[MACE-MPA-0+D3(BJ) (machine-learned potential)] Hf1 O4 Zr1 (C2/m): heat of formation = -3.64 eV atom⁻¹
[SevenNet-l3i5 (machine-learned potential)] Zn2InGaO5 (P63/mmc): heat of formation = -1.60 eV atom⁻¹
[PET-OMat-S (machine-learned potential)] Co6 Ir1 Ni1 (P-6m2): heat of formation = 0.00 eV atom⁻¹
[MACE-MPA-0 (machine-learned potential)] Mg4CdO5 (I4/m): heat of formation = -2.44 eV atom⁻¹
[PBE] Nb1 Te4 W1, two-dimensional crystal: heat of formation = -0.16 eV atom⁻¹
[PET-OMat-S (machine-learned potential)] Cl1 Ge1 P1 Sn1 (R3m) (remark: doubtful: it relaxed to a cell whose proportions differ from the given one's by over 8%): heat of formation = -0.32 eV atom⁻¹
[PBEsol] S1 Se1 Sn1 Zn1 (P4/mmm): heat of formation = -0.39 eV atom⁻¹
[PBEsol] Ba1 C1 Na4 S1 (P-6m2): heat of formation = 0.15 eV atom⁻¹
[LDA] Br1 Cl1 I1 K1 Pb1 (Pmmm): heat of formation = -1.34 eV atom⁻¹
[PBEsol] Bi1 Li1 O3 (R-3c): heat of formation = -1.25 eV atom⁻¹
[SevenNet-0 (machine-learned potential)] Cr1 Cu1 Te2 (P-4m2): heat of formation = -0.09 eV atom⁻¹
[PET-OMAD-S (machine-learned potential)] Re2 S3 Se1 (P3m1) (remark: doubtful: it includes the strain energy of another functional's geometry): heat of formation = -0.29 eV atom⁻¹
[MACE-MPA-0 (machine-learned potential)] K1 Li1 Nb1 O6 Ta1 (C2): heat of formation = -2.67 eV atom⁻¹
[r2SCAN] Se8 Ta1 Ti2 V1 (Cmm2) (remark: doubtful: it includes the strain energy of another functional's geometry): heat of formation = -0.94 eV atom⁻¹
[PBE+U] Cd1 Cr1 F7 Li2 (Ima2): heat of formation = -2.90 eV atom⁻¹
[r2SCAN+rVV10] Ba2InVO6 (P4/mmm): heat of formation = -2.69 eV atom⁻¹
[PBE] Ge1 O8 Ti2 Zr1 (Imm2): heat of formation = -2.71 eV atom⁻¹
[r2SCAN] Al1 Co2 Ni1 (P2_1/m) (remark: doubtful: it includes the strain energy of another functional's geometry): heat of formation = -0.19 eV atom⁻¹
[PBE] Al1 Ga3 O6 (R-3) (remark: doubtful: it includes the strain energy of another functional's geometry): heat of formation = -2.10 eV atom⁻¹
[PET-OMAD-S (machine-learned potential)] WMoS2Se2 (P3m1) (remark: doubtful: it includes the strain energy of another functional's geometry): heat of formation = -0.79 eV atom⁻¹
[SevenNet-0 (machine-learned potential)] As1 Li6 O8 P1 (P23): heat of formation = -2.08 eV atom⁻¹
[SCAN] C3 Ge2 Si5 (P3m1): heat of formation = 0.15 eV atom⁻¹
[optB88-vdW] C1 Pb2 Si1 (R3m) (remark: doubtful: it includes the strain energy of another functional's geometry): heat of formation = 0.82 eV atom⁻¹
[PBE+D3] In1 S1 (R3m): heat of formation = -0.64 eV atom⁻¹; vs lab value: In1 S1 (Pnnm): formation enthalpy -140 kJ/mol (298 K, thermochemical tables)
[MACE-MPA-0 (machine-learned potential)] Al2 Bi1 La1 O6 (P4/mmm): heat of formation = -2.81 eV atom⁻¹
[PET-OMat-S (machine-learned potential)] Mn4Pd2AlBi (Cm) (remark: not the ground state): heat of formation = -0.01 eV atom⁻¹
[PBEsol] Co3 Ir1 (R-3m): heat of formation = 0.10 eV atom⁻¹
[PBE+D3(BJ)] Re1 S3 Se1 W1 (P3m1): heat of formation = -0.57 eV atom⁻¹
[PBE] RuB4 (Pnnm): heat of formation = 0.00 eV atom⁻¹
[PET-OMAD-S+D3(BJ) (machine-learned potential)] Ga3 In5 Se8 (P3m1): heat of formation = -0.44 eV atom⁻¹
[PBE] Ba1 O6 Pb2 Sr1 (P4/mmm): heat of formation = -1.63 eV atom⁻¹
[SevenNet-0 (machine-learned potential)] Hf2GeSi3 (C2): heat of formation = -0.52 eV atom⁻¹